{"formula": "LaOBiSe₂", "case": "2D slab", "xc": "GGA-PBE", "m_h* (harmonic average over directions) [m_e]": 0.143}
{"formula": "3R-moly disulfide", "case": "2D slab, 3 layers", "xc": "r²SCAN+rVV10", "remark": "doubtful", "E_vac − E_CBM [eV]": 4.5, "measured": "MoS2 (P63/mmc): electron affinity = 4 eV"}
{"formula": "HfSiO4", "sg": "F-43m", "xc": "GGA-PBEsol", "cell volume per atom [Å³ per atom]": 23, "measured": "HfSiO4 (I41/amd): volume = 10.73 Å³/atom (diffraction)"}
{"formula": "HfSnS₄", "sg": "#74", "xc": "GLLB-SC", "m_e* [m_e]": 0.24}
{"formula": "elemental potassium", "case": "(111)-oriented film, about 12 Å thick, with Cs for the outermost K", "xc": "GGA-PBE", "calculated band gap [eV]": 0.0}
{"formula": "titanium(IV) oxide", "sg": "#74", "case": "under +3% of biaxial strain in the (100) plane", "xc": "PBE0", "calculated maximum gap around the Fermi energy [eV]": 4.491, "calculated energy of the lowest unoccupied state relative to the highest occupied state [eV]": 4.491, "measured": "unstrained TiO2 (anatase, I41/amd): band gap = 3.2 eV"}
{"formula": "Mg₂SiGeO₆", "sg": "#8", "xc": "MACE-MPA-0+D3(BJ) (machine-learned potential)", "enthalpy of formation [eV per atom]": -2.5}
{"formula": "Y₂AlSi₂", "sg": "#12", "case": "neutral Y vacancy, under +1.5% of biaxial strain in the (001) plane, 35-atom cell", "xc": "r²SCAN", "mean density of states in a window of roughly ±0.4 eV centred on E_F [states/eV per atom]": 0.452}
{"formula": "indium monoantimonide (110)", "case": "4.6 Å film", "xc": "GGA-PBEsol", "calculated minimum vertical band gap [eV]": 1.331, "measured": "bulk InSb (zincblende, F-43m): band gap = 0.18 eV (298 K)"}
{"formula": "KLaPdO₃", "sg": "#12", "xc": "PBE0@PBE", "calculated band gap [eV]": 2.8}
{"formula": "V₂STe₂ (112̄0)", "sg": "#187", "case": "3.8 Å film", "xc": "GGA-PBEsol", "surface energy γ [J/m2]": 0.8}
{"formula": "ScZrCu₂ (110)", "sg": "#123", "case": "4.5 Å film", "xc": "GGA-PBE", "remark": "doubtful: it includes the strain energy of another functional's geometry", "surface energy γ [J/m2]": 1.4}
{"formula": "HfTi₄Se₁₀", "sg": "#164", "case": "neutral Se vacancy (site 4 of 5), 45-atom cell, from the pure elements", "xc": "PBE+D3(BJ)", "E_f [eV]": 2.4}
{"formula": "orthorhombic germanium(II) selenide", "case": "2D slab, 2 layers", "xc": "rev-vdW-DF2", "energy of cleavage [J/m2]": 0.5}
{"formula": "HgZnS2", "sg": "P3m1", "xc": "GGA-PBEsol", "calculated minimum vertical band gap [eV]": 0.425}
{"formula": "SrCa₂MgPb₂ (100)", "sg": "#31", "case": "5.1 Å film", "xc": "GGA-PBE", "VBM depth below vacuum [eV]": 2.5}
{"formula": "FeCoB", "sg": "#69", "xc": "GGA-PBE", "lattice parameter a [Å]": 4.185, "b-axis length [Å]": 7.030, "unit-cell parameter c [Å]": 7.207}
{"formula": "FePtSi₄ (112̄0)", "sg": "#166", "case": "5.7 Å film", "xc": "GGA-PBEsol", "remark": "doubtful", "mean density of states in a window of roughly ±0.2 eV centred on E_F [states/eV per atom]": 0.461}
{"formula": "cubic Mo₄GaS₈", "xc": "GGA-PBEsol", "largest atomic spin magnetic moment [μ_B]": 0.118}
{"formula": "In₆SbAs₂P₃", "sg": "#157", "case": "Pb replacing In (next to 1 As and 3 P), 5.56% Pb", "xc": "HSE", "remark": "doubtful", "total magnetization of the cell [μ_B]": 1}
{"formula": "Ta2NbCo9", "sg": "P-3m1", "case": "(0001) surface, 12.6 Å film", "xc": "GGA-PBE", "average nearest-neighbour interatomic distance [Å]": 2.521, "z_max − z_min of the slab's atomic positions [Å]": 10.38, "shortest interatomic contact [Å]": 2.493}
{"formula": "AlBN₂", "sg": "#160", "case": "neutral B vacancy, 28-atom cell", "xc": "PBE0", "calculated maximum gap around the Fermi energy [eV]": 2.101, "calculated energy of the lowest unoccupied state relative to the highest occupied state [eV]": 1.942, "total magnetization of the cell [μ_B]": 3, "largest atomic spin magnetic moment [μ_B]": 0.425}
{"formula": "Zr₂Ti₂NbN₅ (100)", "sg": "#12", "case": "13.4 Å film", "xc": "GGA-PBEsol", "surface energy γ [J/m2]": 2.8}
{"formula": "indium(II) telluride", "sg": "#194", "case": "2D slab, 2 layers", "xc": "r²SCAN+rVV10", "energy of cleavage [J/m2]": 0.2}